Cr4SnS8 (F-43m), spins tetrahedral
functional: HSE06
net magnetic moment μ: 0.00 μB/atom

Ba3MnSb2O6 (P-3m1, #164)
functional: HSE12s
net magnetic moment μ: 0.37 μB/atom

orthorhombic MnCoSi (Pnma)
functional: AM05+SOC
net magnetic moment μ: 1.09 μB/atom

CoPt2Ni8 (C2/m), +1% biaxial strain in the (010) plane
functional: PBEsol
net magnetic moment μ: 0.69 μB/atom

GaFe (Pm-3m)
functional: WC
net magnetic moment μ: 0.32 μB/atom

NpNi2Ge2 (neptunium nickel germanide) (P4/mmm, #123)
functional: HSE12
net magnetic moment μ: 0.00 μB/atom

RbBiV2O6 (rubidium bismuth vanadium oxide) (I-42m, #121)
functional: rSCAN
net magnetic moment μ: 0.20 μB/atom

rhombohedral V2O3, ε_biax = -0.5% in the (11-20) plane
functional: PBEsol
net magnetic moment μ: 0.43 μB/atom

Ge2Cu3ZnO6 (P4mm), on the lattice of Ge2Sn3ZnO6
functional: r²SCAN+rVV10
remark: doubtful
net magnetic moment μ: 0.05 μB/atom

Mn6FeGaO2 (manganese iron gallium oxide) (Fm-3m, #225)
functional: MS-B86bl
net magnetic moment μ: 2.23 μB/atom

intermetallic CrFe (Pmma, #51)
functional: mBEEF
remark: doubtful
net magnetic moment μ: 0.38 μB/atom
experiment: Fe0.5Cr0.5 (alloy, Im-3m): saturation moment per atom = 0.93 μB (saturation magnetisation at 0 K)

Fe5Ga2Si (iron gallium silicide) (I4/mmm, #139), ε_biax = +1.5% in the (001) plane
functional: PBEsol
net magnetic moment μ: 0.30 μB/atom

GdVO4 (gadolinium vanadium oxide) (I41/amd, #141)
functional: v2-sregTM
net magnetic moment μ: 1.17 μB/atom

BaFeS2O8 (P-3m1, #164), under uniaxial strain of -1.5% in the [0001] direction
functional: HSE06
net magnetic moment μ: 0.33 μB/atom

VSn2O6 (vanadium tin oxide) (P42/mnm, #136)
functional: r2SCAN
remark: not the ground state
net magnetic moment μ: 0.11 μB/atom

intermetallic TaCo6Cu (P4/mmm, #123)
functional: rMS-RPBEl
net magnetic moment μ: 0.94 μB/atom

Cs3RuO4 (cesium ruthenium oxide) (I4/mmm, #139)
functional: WC
net magnetic moment μ: 0.12 μB/atom

Cu2CoSiTe4 (I-42m, #121)
functional: HSE06
remark: not the ground state
net magnetic moment μ: 0.37 μB/atom

CuRhF6 (copper rhodium fluoride) (P-31c, #163)
functional: HSE06
net magnetic moment μ: 0.25 μB/atom

BaIrGeO6 (P312, #149)
functional: rSCAN
net magnetic moment μ: 0.33 μB/atom

intermetallic VFe6Ni7 (P4/mmm, #123)
functional: BEEF-vdW
net magnetic moment μ: 1.37 μB/atom

Co6BSnPb (F-43m)
functional: mTASK
net magnetic moment μ: 1.02 μB/atom

intermetallic ReRh5Ni2 (I4/mmm, #139), pressure: 8 GPa
functional: r2SCAN
net magnetic moment μ: 0.21 μB/atom

UPd2Ge2 (uranium palladium germanide) (I4/mmm, #139)
functional: HSE06
remark: not the ground state
net magnetic moment μ: 0.61 μB/atom